Calculated properties

Compound & Space group & Case & Theory & Remark & Result & observed \\
\hline
rock-salt GaP & Fm-3m & - & HSE & doubtful: it includes the strain energy of another functional's geometry & formation energy 0.01 eV atom⁻¹ & GaP (cubic, F-43m): formation enthalpy = -102.5 kJ/mol (298 K) \\
Ge$_{6}$SiC & P3m1 & - & PET-OMAD-S (machine-learned potential) & without LO-TO splitting & highest phonon wavenumber at q = 0 (without LO–TO splitting) 616 cm^-1 & - \\
Ga$_{3}$AlBP$_{5}$ & R3m & - & r²SCAN & - & calculated smallest direct gap 1.028 eV & - \\
MgGa$_{2}$GeN$_{4}$ & I$\bar{4}$2m & - & GGA-PBEsol & without LO-TO splitting & highest phonon wavenumber at q = 0 (without LO–TO splitting) 710 cm^-1 & - \\
YZr$_{2}$Pt$_{2}$Rh & I4mm & - & DFT-LDA & doubtful: it includes the strain energy of another functional's geometry & formation energy -0.95 eV atom⁻¹ & - \\
CuAl$_{5}$ & Pmmm & - & HSE & - & density of states within about 0.2 eV of the Fermi energy 0.277 states/eV per atom & - \\
ScHfTaO$_{6}$ & P4$_{2}$nm & +3% axial strain in the [100] direction & r²SCAN & - & average volume per atom 12.2 Å³ per atom & - \\
GeSnSSe & R$\bar{3}$m & - & PET-MAD-S 1.6 (machine-learned potential) & without LO-TO splitting & highest phonon wavenumber at q = 0 (without LO–TO splitting) 227 cm^-1 & - \\
TaPdS$_{2}$ & R$\bar{3}$m & at the lattice parameters of VPdS$_{2}$ & AM05 & - & density of states within about 0.2 eV of the Fermi energy 0.262 states/eV per atom; average Fermi velocity 5.963 10⁵ m/s & - \\
Ir$_{3}$Si$_{2}$Al & P4/mmm & - & r2SCAN-L & - & average volume per atom 13.5 Å³ per atom & - \\
SrGaTaO5 & C2/c & - & GGA-PBEsol & - & reciprocal of the direction-averaged inverse hole effective mass 2.490 m0; Hill shear modulus 49.63 GPa; modulus of elasticity (Hill average) 129.8 GPa; polycrystalline Poisson's ratio ν (Hill average) 0.307; aggregate compressional wave velocity V$_{P}$ 5.282 km s⁻¹ & - \\
Mg4CuZn & I422 & - & r2SCAN+D4 & - & calculated bandgap 0.00 eV & - \\
CaZnCN & P4/nmm & - & MACE-MPA-0 (machine-learned potential) & - & C$_{11}$ 176.3 GPa; C$_{12}$ 62.52 GPa; C$_{13}$ 53.48 GPa; C$_{33}$ 229.6 GPa; C$_{44}$ -42.31 GPa & - \\
silver copper sulfide & Cmcm & - & MACE-MPA-0 (machine-learned potential) & - & average volume per atom 19.6 Å³ per atom & volume = 18.00 Å³/atom (diffraction) \\
Ti$_{3}$VIn$_{2}$ & P4/mmm & at a pressure of 10 GPa & SOGGA11 & - & density of states within about 0.2 eV of the Fermi energy 0.763 states/eV per atom & - \\
Mn$_{2}$FeNi & Pmm2 & at a pressure of 2 GPa & r²SCAN & - & lattice constant a 2.446 Å; unit-cell edge length b 3.884 Å; c lattice constant 4.274 Å; density 9.177 g/cm³; mean nearest-neighbor separation 2.395 Å; d$_{min}$(Ni–first shell) 2.400 Å & - \\
RbAlSi & P6$_{3}$/mmc & - & r²SCAN & - & average electron effective mass 0.26 m0 & - \\
vanadium pentoxide & P$\bar{1}$ & at a pressure of 3 GPa & GGA-PBEsol & - & ω$_{max}$(Γ) of the simulation cell 988.4 cm^-1 & - \\
Y$_{3}$CuGa$_{2}$Al$_{3}$ & P$\bar{6}$2m & - & SCAN & - & average volume per atom 19.7 Å³ per atom & - \\
K2TeS3 & Cc & - & PET-OMAD-S (machine-learned potential) & - & bulk modulus B$_{0}$ 15 GPa & - \\
MgCd3SeTe2S & Pm & - & r²SCAN & - & formation energy -0.79 eV atom⁻¹ & - \\
Ti3PtB4 & Pmmm & - & r2SCAN+SOC & - & average volume per atom 10.3 Å³ per atom & - \\
Ti$_{4}$ZnC$_{2}$Sb & P$\bar{6}$m2 & - & GGA-PBEsol & - & softest optical mode frequency at q = 0 (negative if unstable) 83.28 cm^-1; phonon-limited in-plane resistivity ρ$_{ab}$ at 300 K 23.59 μΩ·cm; ρ$_{c}$ (phonon-limited, 300 K) 150.1 μΩ·cm; EPC constant λ 0.429; electron mean free path at 300 K 5.120 nm & - \\
Mg2ZnO3 & P-6m2 & +1% biaxial strain in the (0001) plane & rigid-ion Morse (force field) & - & average volume per atom 11.3 Å³ per atom & - \\